DFT results

PBE predicts that a 2D sheet of Hf2S2TeSe (remark: doubtful: the gap is so narrow that the bands may be crossed or inverted) has a theoretical band gap of 0.04 eV.

LDA gives a 2D sheet of CdI2-type platinum(IV) selenide (5-layer slab) a theoretical band gap of 0.00 eV. Experiment gives PtSe2 (1T monolayer, P-3m1) a band gap of 1.9 eV (monolayer, film, 8.5 K, scanning tunneling spectroscopy).

PBE0@PBE gives Al4P3As (space group Cm) a theoretical band gap of 2.78 eV.

TPSS gives a 2D sheet of SnZnTe2 (space group R3m) (1L nanosheet) a theoretical band gap of 1.09 eV.

LDA gives zirconium(IV) chloride (space group P2/c) a theoretical band gap of 3.20 eV.

HSE06@PBE predicts that a 2D sheet of GeSb2SeTe3 (space group R3m) (1L nanosheet) has a theoretical band gap of 1.10 eV.

HSE06 predicts that B4Sb3As (space group P-43m) has a theoretical band gap of 1.36 eV.

HSE06 predicts that a (1 1 0)-oriented surface of rock-salt caesium chloride (d_slab = 12.2 Å) has a theoretical band gap of 5.38 eV. Measurements on bulk CsCl (Pm-3m) find a band gap of 8.3 eV.

LDA predicts that wurtzite cuprous chloride has a theoretical band gap of 0.42 eV. Experiment gives CuCl (F-43m) a band gap of 3.35 eV (298 K, direct).

PBE gives Re2WMoO12 (space group P4mm) a theoretical band gap of 0.00 eV.

r2SCAN gives a (1 1 0)-oriented surface of titanium monosilicide (space group Fm-3m) (d_slab = 9.0 Å) a theoretical band gap of 0.00 eV. In experiments on bulk TiSi (Pnma), the band gap is 0 eV (metallic, no gap).

r2SCAN gives PtCdGa (space group F-43m) a theoretical band gap of 0.00 eV.

PBE0@PBE gives a 2D sheet of antimony(III) bromide (space group R-3) (4-layer slab) a theoretical band gap of 4.13 eV.

HSE06@PBE gives wurtzite MgTe (space group P63mc) a theoretical band gap of 3.24 eV. Experiment gives MgTe (P63mc) a band gap of 3.49 eV (β, wurtzite, direct).

revTPSS predicts that Cd3ZnSe3S (space group Pm) has a theoretical band gap of 0.86 eV.

LDA predicts that a (11-20)-oriented surface of ZrSiC2 (space group R3m) (d_slab = 4.9 Å) has a theoretical band gap of 0.00 eV.

PBEsol predicts that AgSi4 (space group Fmmm) has a theoretical band gap of 0.00 eV.

HSE06 gives a 2D sheet of TiSnTeSSe2 (remark: doubtful: the step to a band edge, which was taken from another method's bands, may not hold here) a theoretical band gap of 0.28 eV.

HSE06@PBE gives the (0001) surface of lonsdaleite (C) (space group P63/mmc) (10.4 Å film, hydrogen-capped) a theoretical band gap of 3.12 eV. As measured, bulk C (diamond, Fd-3m) has a band gap of 5.48 eV (0 K).

PBEsol predicts that a (1 1 0)-oriented surface of ScYN2 (space group P4/mmm) (d_slab = 9.4 Å) (remark: doubtful: the gap is so narrow that the bands may be crossed or inverted) has a theoretical band gap of 0.02 eV.

PBEsol gives CoNiAs2 (space group Pnnm) a theoretical band gap of 0.00 eV.

HSE06@PBE predicts that a (1 0 0)-oriented surface of hafnium dioxide (space group Pca2_1) (d_slab = 7.8 Å) (remark: doubtful: a label or description may not fit the structure that was computed) has a theoretical band gap of 5.92 eV. Experimentally, bulk HfO2 (phase not stated) has a band gap of 5.68 eV.

PBE predicts that InGaSc2O6 (space group Cm) has a theoretical band gap of 2.88 eV.

HSE06@PBE gives the (0001) surface of beta-Ge3N4 (space group P63/m) (6.2 Å film) a theoretical band gap of 2.11 eV.

PBE gives AuTlI4 (space group P2_1/c) (remark: doubtful: the gap is so narrow that the bands may be crossed or inverted) a theoretical band gap of 0.10 eV.

r2SCAN gives the (010) surface of Sc3In2GaN6 (space group C2/m) (4.8 Å film) a theoretical band gap of 0.00 eV.

WC predicts that Li3Ga2AlO6 (space group C2/m) has a theoretical band gap of 4.26 eV.

PBE gives a (11-20)-oriented surface of TiNbC (space group P3m1) (d_slab = 7.6 Å) a theoretical band gap of 0.00 eV.

r2SCAN gives a 2D sheet of BiSbSeTe2 (space group Pm) (2-layer slab) a theoretical band gap of 0.53 eV.

LDA predicts that a (1 1 0)-oriented surface of ScVGe4 (space group F222) (d_slab = 8.7 Å) has a theoretical band gap of 0.00 eV.

HSE06@PBE predicts that a (0001)-oriented surface of alpha-quartz silicon dioxide (d_slab = 12.7 Å) has a theoretical band gap of 5.72 eV. Experiment gives bulk SiO2 (quartz, P3121) a band gap of 9.0 eV (approximate).

LDA predicts that a slab model of the (010) surface of Sc2Pt3Si2 (~13 Å thick) has a theoretical band gap of 0.00 eV.